Q: What does PET-OMat-S+D3(BJ) (machine-learned potential) give for Te2As2S in C2/m (-1.2% biaxial strain in the (100) plane)?
A: The elastic strain energy is 1.687 meV/atom and the mean in-plane normal stress in the tension-positive convention is -0.925 GPa.

Q: What does PET-OMAD-S (machine-learned potential) give for B2SbN in P-4m2?
A: The lowest ω_opt(Γ) (< 0 if imaginary) is -158.0 cm⁻¹.

Task: estimate the DFT (PBE) result for PtCoGeSi in P21.
Answer: density of electronic states g(E) within roughly 0.2 eV on either side of the Fermi level 0.531 states/eV per atom

Task: estimate the PET-MAD-S 1.6 (machine-learned potential) result for B4PAs2Sb in R3m.
Answer: bulk modulus B0 134 GPa

Q: What does DFT (PBEsol) give for GaSc4InN6 in C2/m?
A: The me* is 0.41 mₑ.

Q: What does rev-vdW-DF2 give for Sn4Si4C5Ge3 in P3m1 (pressurized to 3 GPa)?
A: The lattice constant a is 3.410 Å, the unit-cell parameter c is 26.56 Å, the density is 5.372 g/cm3, the avg. NN distance rNN is 2.088 Å, the shortest bond length from C to its first coordination sphere is 1.831 Å and the longest C bond length in the first coordination shell is 2.156 Å.

Task: estimate the PET-MAD-S 1.6 (machine-learned potential) result for Cu3PBi in Pmm2 (remark: doubtful: it relaxed to a cell whose proportions differ from the given one's by over 8%).
Answer: Voigt–Reuss–Hill shear modulus 19.23 GPa and Young's modulus E in the Hill approximation 53.02 GPa

Task: estimate the r2SCAN meta-GGA result for Ru2CoSn intermetallic in P42/mmc.
Answer: theoretical electronic band gap 0.00 eV

Q: What does PET-MAD-S 1.6 (machine-learned potential) give for GaAl intermetallic in P-3m1 (under biaxial strain of +2.4% in the (0001) plane)?
A: The elastic strain energy is 4.139 meV/atom and the mean in-plane normal stress in the tension-positive convention is 1.560 GPa.

Task: estimate the PET-OMAD-S (machine-learned potential) result for the platinum nickel silicide PtNiSi2 in Pmc21.
Answer: lowest ω_opt(Γ) (< 0 if imaginary) 74.52 cm⁻¹

Q: What does DFT (PBEsol) give for SiO2 in Cc (uniaxial [100] strain of -3%) (remark: doubtful)?
A: The length of lattice vector b is 8.795 Å.
In experiments on SiO2 (Cc), a = 18.54, b = 4.99, c = 23.83 Å (X-ray diffraction, on the paper's own axes).

Q: What does DFT (PBE) give for the strontium scandium niobium oxide SrSc2NbO6 in R32 (remark: doubtful: it includes the strain energy of another functional's geometry)?
A: The formation energy per atom is -2.85 eV per atom.

Q: What does PBE+U give for Mn2AlF9 in C2/c?
A: The average volume per atom is 14.7 Å³ per atom.

Q: What does PET-OMAD-S+D3(BJ) (machine-learned potential) give for SnSi2O6 in C222?
A: The average volume per atom is 16.0 Å³ per atom.

Task: estimate the SevenNet-l3i5 (machine-learned potential) result for the gallium aluminum oxide GaAlO3 in R-3.
Answer: bulk modulus B0 212 GPa

Task: estimate the PET-OMat-S (machine-learned potential) result for AlGaNSb in Pm.
Answer: average volume per atom 18.7 Å³ per atom

Q: What does DFT (PBEsol) give for the hafnium titanium vanadium nitride HfTiVN3 in P3m1 (under biaxial strain of +0.8% in the (10-10) plane)?
A: The average volume per atom is 9.8 Å³ per atom.

Task: estimate the DFT (PBE) result for Au2AgIn intermetallic in P-6m2.
Answer: density of electronic states g(E) within roughly 0.2 eV on either side of the Fermi level 0.255 states/eV per atom and mean Fermi velocity ⟨vF⟩ 10.26 10⁵ m/s

Q: What does PET-OMat-S (machine-learned potential) give for Nb2CN in P3m1?
A: The formation energy per atom is -0.78 eV per atom.

Task: estimate the WC result for ReCuPt4Ga2 intermetallic in R-3m.
Answer: density of electronic states g(E) within roughly 0.2 eV on either side of the Fermi level 0.721 states/eV per atom and spin polarization P close to the Fermi level -0.12 %

Q: What does SCAN give for SnGe3Se3Te in Pm?
A: The reciprocal of the direction-averaged inverse hole effective mass is 0.235 mₑ.

Q: What does DFT (PBEsol) give for WSiC2 in P3m1 (uniaxial [11-20] strain of -1%)?
A: The average volume per atom is 11.4 Å³ per atom.

Task: estimate the DFT (PBEsol) result for AlIn2Sb2As in P3m1.
Answer: average volume per atom 30.6 Å³ per atom

Q: What does HSE06@PBE give for ZrHfSi2O8 in I-4m2 (+2.4% [100] uniaxial strain, lateral dimensions fixed)?
A: The theoretical electronic band gap is 6.71 eV.